DFT results

When monoclinic Ge$_{4}$S$_{3}$Te [C2/m] is calculated with r²SCAN, the ΔH$_{f}$ is -0.08 eV/atom. We ran SG4 on trigonal FrK$_{2}$F$_{3}$ [P$\bar{3}$m1] (ε_[0001] = +1.2%, uniaxial) and found that its E(ε) − E(0) is 0.187 meV per atom and its uniaxial stress (+ tensile, − compressive) is 0.362 GPa. When hexagonal Ti$_{2}$RhPtGe$_{2}$ [P$\bar{6}$m2] is calculated with GGA-PBEsol, the single-crystal elastic constant C33 is 242.6 GPa, the single-crystal elastic constant C44 is 35.71 GPa, the ν$_{VRH}$ is 0.361, the polycrystalline longitudinal elastic wave velocity v$_{l}$ is 5.117 km/s, the polycrystalline transverse sound velocity is 2.389 km/s and the Debye temperature from elastic wave velocities is 326.9 K. When orthorhombic Ti$_{2}$TaMo$_{3}$ [Cmmm] (+2% uniaxial deformation along [100], cell otherwise fixed) is calculated with EAM (force field), the softest optical mode frequency at q = 0 (negative if unstable) is 88.88 cm^-1. When geikielite (MgTiO$_{3}$) ((11$\bar{2}$0)-plane biaxial strain: +1%) is calculated with PET-OMat-S+D3(BJ) (machine-learned potential), the V/N is 10.4 Å^3/atom. In the lab, unstrained MgTiO3 (R-3) shows a volume of 10.25 Å³/atom (diffraction). We ran HSE12s on cubic SrLaPdIn [F$\bar{4}$3m] and found that its calculated electronic band gap is 0.00 eV. When LT-TiPtGe (ε_[111] = -1%, uniaxial) is calculated with PET-MAD-S 1.6+D3(BJ) (machine-learned potential), the E(ε) − E(0) is 1.096 meV per atom and the uniaxial stress (+ tensile, − compressive) is -2.041 GPa. When tetragonal CuGaCl$_{4}$ [I$\bar{4}$] is calculated with HSE06, the calculated smallest valence-to-conduction band gap at the same k-point is 3.905 eV. When monoclinic LaY$_{3}$Te$_{4}$F$_{4}$ [P2/m] is calculated with HSE06, the ω$_{max}$(Γ) of the simulation cell is 394.6 cm^-1. When BaSr2Ca2O5 [C2/m] is calculated with r²SCAN (remark: doubtful), the direction-averaged hole mass m$_{h}$ (harmonic mean) is 0.950 m₀. We ran r²SCAN on rhombohedral GaAl$_{4}$N$_{5}$ [R3m] (at 8 GPa) and found that its V/N is 10.2 Å^3/atom. We ran GFN1-xTB (tight binding) on monoclinic Pb$_{4}$SSe$_{2}$Te [P2/m] and found that its Hill shear modulus is 48.67 GPa, its polycrystalline Young's modulus (Hill) is 125.7 GPa, its ν$_{VRH}$ is 0.291, its polycrystalline longitudinal elastic wave velocity v$_{l}$ is 4.274 km/s, its polycrystalline transverse sound velocity is 2.321 km/s and its Debye temperature from elastic wave velocities is 259.1 K. We ran GGA-PBEsol on rhombohedral CdInBiTe [R3m] and found that its ΔH$_{f}$ is -0.14 eV/atom. When trigonal GaBNP [P3m1] (under biaxial strain of -4.5% in the (10$\bar{1}$0) plane, other dimensions fixed) is calculated with r²SCAN, the E(ε) − E(0) is 77.57 meV per atom and the average in-plane stress (tensile positive) is -25.55 GPa. We ran HSE06 on cubic CaMgAl$_{2}$ [Fm$\bar{3}$m] (remark: doubtful: it includes the strain energy of another functional's geometry) and found that its ΔH$_{f}$ is -0.09 eV/atom. When 2-MnP$_{4}$ [P$\bar{1}$] ((010)-plane biaxial strain: -2%) is calculated with HSE06, the distance from phosphorus to the furthest atom in its first coordination sphere is 2.328 Å and the lattice strain Δd/d$_{0}$ of the (010) planes is 0.619 %. We ran r²SCAN on tetragonal YRuZnSi$_{2}$ [I$\bar{4}$m2] and found that its phonon contribution to the basal-plane electrical resistivity at 300 K is 59.95 micro-ohm cm, its e-ph resistivity at 300 K (I ∥ c) is 46.28 micro-ohm cm, its electron-phonon coupling parameter is 0.721 and its mean free path of electrons at 300 K is 2.905 nm. When alpha-V2O5 [Pmmn] (+3% biaxial strain in the (100) plane, other dimensions held) is calculated with GGA-PBEsol, the E(ε) − E(0) is 9.592 meV per atom and the average in-plane stress (tensile positive) is 3.728 GPa. We ran HSE06 on tetragonal YRuPdSi$_{2}$ [I$\bar{4}$m2] and found that its calculated electronic band gap is 0.00 eV. When tetragonal CsKSe [P4/nmm] is calculated with GGA-PBEsol, the ΔH$_{f}$ is -1.09 eV/atom. When Mo4TeSSe6 [Cm] is calculated with r2SCAN+rVV10, the ΔH$_{f}$ is -0.73 eV/atom. We ran HSE06 on tetragonal Ba$_{2}$In$_{2}$O$_{5}$ [P4/mmm] and found that its calculated electronic band gap is 1.45 eV. When Ba2In2O5 (Ima2) is measured, the optical gap is 2.94 eV (at an unstated temperature, by diffuse reflectance spectroscopy, on a polycrystal). When trigonal Ru$_{7}$Rh$_{2}$ [P$\bar{3}$1m] is calculated with MACE-MPA-0 (machine-learned potential), the V/N is 14.1 Å^3/atom. We ran LDA on rhombohedral Pb$_{2}$Sn$_{2}$SeTe$_{3}$ [R$\bar{3}$m] (remark: doubtful: it includes the strain energy of another functional's geometry) and found that its ΔH$_{f}$ is -0.33 eV/atom. When hcp Sr is calculated with r²SCAN, the V/N is 57.1 Å^3/atom. Experimentally, Sr (Fm-3m) has a volume of 56.32 Å³/atom (diffraction). We ran r²SCAN on cubic SrMgAlNbO$_{6}$ [F$\bar{4}$3m] and found that its median energy of optical excitations is 8.842 eV. We ran r²SCAN on monoclinic WAlO$_{4}$ [C2/m] ((001)-plane biaxial strain: +2%) and found that its V/N is 10.1 Å^3/atom. In the lab, unstrained WAlO4 (C2/m) shows a volume of 9.78 Å³/atom (diffraction). When monoclinic Zn$_{4}$Pb$_{2}$Se$_{4}$TeS [Cm] is calculated with LDA (remark: doubtful), the m$_{e}$* is 0.32 m₀. We ran HSE06+D3(BJ) on monoclinic ZrSnS$_{2}$Se$_{2}$ [Cm] and found that its V/N is 23.2 Å^3/atom. When monoclinic La$_{2}$Se$_{3}$ [C2/m] is calculated with GGA-PBEsol, the V/N is 33.6 Å^3/atom. We ran SevenNet-l3i5 (machine-learned potential) on tetragonal Sc$_{2}$ZrN$_{3}$ [I4/mmm] and found that its softest optical mode frequency at q = 0 (negative if unstable) is 171.0 cm^-1. We ran HSEsol on orthorhombic InAlAsSb [Pmmn] and found that its mean density of states in a window of roughly ±0.2 eV centred on E$_{F}$ is 0.307 states/eV per atom.